Formula & Space group & Case & lab value & Functional & Calculated band gap [eV] \\
\hline
BaHfAs2 & R-3m & (11-20) surface, 4.0 Å film & - & GGA-PBEsol & 0.94 \\
zirconium diselenide (ZrSe$_2$) & P6$_3$mc, #186 & - & ZrSe2 (P-3m1): band gap = 1.18 eV & HSE12 & 1.36 \\
Ga$_5$PtRh$_4$ & P4/mmm, #123 & - & - & GAM & 0.00 \\
Al$_7$BSb$_8$ & Imm2, #44 & - & - & DFT-LDA & 0.32 \\
(110)-oriented Ga$_2$PdMn surface & P4/mmm, #123 & 3.9 Å film & - & HSE & 0.00 \\
(110)-oriented AlCoIrHf surface & F$\bar{4}$3m, #216 & 4.3 Å film & - & DFT-LDA & 0.00 \\
Al$_3$FeMn$_2$ & P4/mmm, #123 & - & - & HSE & 0.00 \\
Mn2AlSi & - & (100) film, about 8 Å thick (on the ordered crystal's own axes), with Ga for the outermost Al & - & r²SCAN & 0.00 \\
GeAsF$_5$ & P1, #1 & - & - & GW (G0W0@PBEsol) & 6.46 \\
(110)-oriented Al$_5$In surface & P4/mmm, #123 & 10.4 Å film & - & HSE03 & 0.00 \\
AlSbO4 & C2/m & - & - & HSE & 4.19 \\
(100)-oriented Li$_2$RbF$_3$ surface & I4/mmm, #139 & 7.7 Å film & - & HSE & 7.51 \\
MnS2O6F2 & P-3 & - & - & HISS & 7.29 \\
(10$\bar{1}$0)-oriented SnSc$_2$N surface & P6$_3$/mmc, #194 & 14.1 Å film & - & r²SCAN & 0.00 \\
(010)-oriented Bi$_6$Y$_5$La surface & C2/m, #12 & 20.0 Å film & - & HISS & 0.00 \\
magnesium boron nitride (Mg$_3$BN$_3$) & P6$_3$/m, #176 & (0001) face, 8.9 Å film & - & sX-LDA & 2.57 \\
InRhMg$_2$ & Cmcm, #63 & - & - & GGA-PBEsol & 0.00 \\
(001)-oriented In$_2$NaI$_3$ surface & Immm, #71 & 7.2 Å film & - & GGA-PBEsol & 1.38 \\
Pb3SnO6 & R-3 & (11-20) surface, 5.9 Å film & - & HSE & 2.56 \\
(10$\bar{1}$0)-oriented ordered Sr$_{0.5}$Ca$_{0.5}$F surface & R$\bar{3}$m, #166 & 11.8 Å film & - & GGA-PBEsol & 0.00 \\
CaLa4Au5 & P4/mmm & - & - & r²SCAN & 0.00 \\
HfTe4 & P4/mcc & - & - & optB88-vdW & 0.00 \\
(001)-oriented Mo$_8$TaTi$_3$ surface & Immm, #71 & 9.5 Å film & - & HSE & 0.00 \\
Zn$_8$Co & P$\bar{6}$2m, #189 & - & - & PBEsol+DMFT & 0.00 \\